First-principles data

PBE0@PBE gives Mo4SSe5Te2 (P3m1) (+1.6% biaxial strain in the (0001) plane, other dimensions held) a computed lowest direct band-gap energy E_dir of 2.103 eV.
HSE03 predicts that a nanosheet of BiSbTe₃ has a computed lowest direct band-gap energy E_dir of 1.356 eV.
r2SCAN predicts that monoclinic AlY₂BN₄ (Cm, monoclinic) (under an applied pressure of 2.5 GPa) has a computed lowest direct band-gap energy E_dir of 2.551 eV.
PBE gives ZnSO4 (F-43m) (at 4.5 GPa) a computed lowest direct band-gap energy E_dir of 4.816 eV.
HSE06@PBE gives rock-salt strontium telluride ((001) plane strained biaxially by +0.8%) a computed lowest direct band-gap energy E_dir of 3.241 eV. Measurements on unstrained SrTe (Fm-3m) find a smallest direct gap of 3.6 eV (optical spectroscopy).
WC predicts that orthorhombic scandium tantalate (Cmmm, orthorhombic) has a computed lowest direct band-gap energy E_dir of 2.476 eV.
PBEsol0 predicts that tetragonal Au₂Na₂TeSe (P4mm, tetragonal) (remark: doubtful: the k-mesh, or the interpolation on it, may be too coarse) has a computed lowest direct band-gap energy E_dir of 0.690 eV.
HSE06 gives half-Heusler BiNiY a computed lowest direct band-gap energy E_dir of 1.463 eV.
HSE06@PBE gives a nanosheet of tungsten ditelluride a computed lowest direct band-gap energy E_dir of 1.744 eV.
HSE06@PBE gives MgZn3O4 (Amm2) (-1% uniaxial strain along [010]) a computed lowest direct band-gap energy E_dir of 2.981 eV. As measured, MgZn3O4 (alloy, P63mc) has a band gap of 3.83 eV (film, optical absorption).
PBE0 predicts that tetragonal HfZrCa₂O₆ (P4mm, tetragonal) has a computed lowest direct band-gap energy E_dir of 6.260 eV.
PBEsol gives tetragonal TiSnPb₂O₆ (P4/mmm, tetragonal) a computed lowest direct band-gap energy E_dir of 1.790 eV.
HSE06 gives ScGaO3 (Cm) (-2.4% biaxial strain in the (010) plane) a computed lowest direct band-gap energy E_dir of 4.856 eV.
PBEsol gives rhombohedral ZnMgGe₂O₆ (R3, rhombohedral) (+1.6% [0001] uniaxial strain, lateral dimensions fixed) a computed lowest direct band-gap energy E_dir of 2.936 eV.
PBE0 gives trigonal magnesium germanium nitride (P3m1, trigonal) ((0001) plane strained biaxially by +2%) a computed lowest direct band-gap energy E_dir of 1.886 eV. When MgGeN2 (Pna21) is measured, the band gap is 4.28 eV (film, optical transmittance).
HSE06 gives rhombohedral VTaLi₂O₆ (R3, rhombohedral) a computed lowest direct band-gap energy E_dir of 3.815 eV.